Simulation summary

PtGe2Te2I2Br2 in P-3m1, Cu_{Ge} center by a hydrogen-like model (on r2SCAN+rVV10's band mass) (remark: a hydrogen-like estimate) => copper acceptor depth relative to the valence band edge 0.03 eV, depth ΔE of the deepest defect level from the closer of E_c and E_v 0.03 eV
Pt2Cu5 in C2/m by DFT (r2SCAN) => magnetic moment 0.00 μB/atom
Ga2GeO5 in Pnnm by a learned potential, on slabs that it relaxed and DFT didn't => ⟨γ⟩_Wulff (MLIP-relaxed slabs, not DFT-relaxed) 0.87 J/m², surface area share of the dominant form in the equilibrium morphology (slabs relaxed by ML potential, not DFT) 67 %, flatness of the equilibrium crystal shape from slabs relaxed with a machine-learning potential rather than DFT 1.14, elongation of the Wulff construction from slabs optimized with a machine learning interatomic potential but not with DFT 1.48, Wulff particle sphericity Ψ (surface slabs relaxed by a machine-learning force field, not DFT) 0.84
Li8Ge2TeSe7 in P21/m by r2SCAN+rVV10 => shear modulus G 14 GPa, Young's modulus 36 GPa
(111) In3AlO6 surface in Ia-3 by DFT (r2SCAN) => surface energy 1.00 J/m²
NaLi4CuAs2 in R3m by DFT (r2SCAN) => average volume per atom 14.6 Å3/atom
Ta4SbS in Pmma by DFT (r2SCAN) => average volume per atom 20.6 Å3/atom
(331) Pt7Al surface in Fm-3m by DFT (r2SCAN) => surface energy 1.89 J/m²
Ca2DyTaO6 in R3 by DFT (r2SCAN) (remark: 4f moments left out) => magnetic moment 0.00 μB/atom
PdAl4F15 in P-1 by DFT (r2SCAN) (remark: the magnetic order is undecided) => largest local moment 0.64 μ_B, spontaneous magnetization 0.05 T, energy by which FM order is favored over the best competing order 0.0 meV per magnetic atom
CdGa35Al3N39 in R3, neutral V_{N} center, nitrogen chemical potential at its upper limit by DFT (r2SCAN) => E_f 0.35 eV
NbTe2Se2 in C2/c by r2SCAN+rVV10 => calculated band gap 0.00 eV
TiNbS in P4/nmm by DFT (r2SCAN) => average volume per atom 17.2 Å3/atom
beta-InSe by r2SCAN+rVV10 => density 5.44 g/cm^3, decomposition energy ΔE_d (compound minus competing phases) -41 meV/atom, crystal binding energy relative to isolated atoms 3.33 eV per atom; vs experiment: density 5.55 g/cm³ (hexagonal)
CdTe in Pbca by r2SCAN+rVV10 => density 5.68 g/cm^3, decomposition energy ΔE_d (compound minus competing phases) 53 meV/atom, crystal binding energy relative to isolated atoms 2.36 eV per atom; vs experiment: CdTe (F-43m): density 5.86 g/cm³ (300 K), cohesive energy 2.06 eV per atom (heats of formation)
(111) NbTe2I2 surface in C2/m by r2SCAN+rVV10 => surface energy 0.20 J/m²
YMo3O11 in P21 by r2SCAN+U (remark: the magnetic order is undecided) => largest local moment 0.83 μ_B, spontaneous magnetization 0.05 T, energy by which FM order is favored over the best competing order 0.0 meV per magnetic atom
CsSc3HfGeN3 in Cmcm by DFT-PBEsol => density 5.81 g/cm^3, decomposition energy ΔE_d (compound minus competing phases) 162 meV/atom, DOS at E_F 0.39 per eV per atom
Zr3NS4 in R-3m by DFT (r2SCAN) => compression modulus 39 GPa
Mg2MnNi2Cu in Cmcm by DFT (r2SCAN) => shear modulus G 54 GPa, Young's modulus 140 GPa
IrBiSb in P21/c by DFT (r2SCAN) => ΔE_f -0.26 eV per atom
Zn3N2 in Ia-3 by hybrid DFT (HSE06) => calculated smallest direct gap 0.92 eV; vs experiment: Zn3N2 (Ia-3): optical gap 1.28 eV (film, optical transmission)
(010) MgAl2SiP4 surface in Pmn21, against: water by r2SCAN+rVV10 (remark: about 0.3 eV less on a face of like energy) => ionization potential (semilocal DFT) 5.75 eV, semilocal EA 3.77 eV
RbTlTi2O5 in Cm, Al_{Ti} center by derived from HSE06, and from the study of a defect (r2SCAN, against HSE06's band edges, with one trapped carrier's self-interaction removed) => depth of the dopant acceptor level from the nearest band edge 1.28 eV
Fe10Si3Te3 in P21/m by DFT (r2SCAN) => average volume per atom 16.9 Å3/atom
BaSr2La2ThTe6 in P-4m2 by r2SCAN+rVV10 => magnetic moment 0.00 μB/atom
(3-1-21) phenakite-type BeP2N4 surface by r2SCAN+rVV10 => surface energy 2.60 J/m²
NaY7Ag2Si6As4 in Cm by DFT (r2SCAN) => average volume per atom 22.1 Å3/atom
(001) LiNi2Ga3 surface in P4/mmm, ISPIN = 1 by DFT (r2SCAN) => E_vac − E_F 3.21 eV
YbCoSi in Pnma by DFT (r2SCAN) => magnetic moment 0.00 μB/atom
ScTi2Mo2Ru2 in R-3m by DFT (r2SCAN) => average volume per atom 15.5 Å3/atom
MgNiIn4Al4F30 in P-1 by r2SCAN+rVV10 => calculated band gap 1.81 eV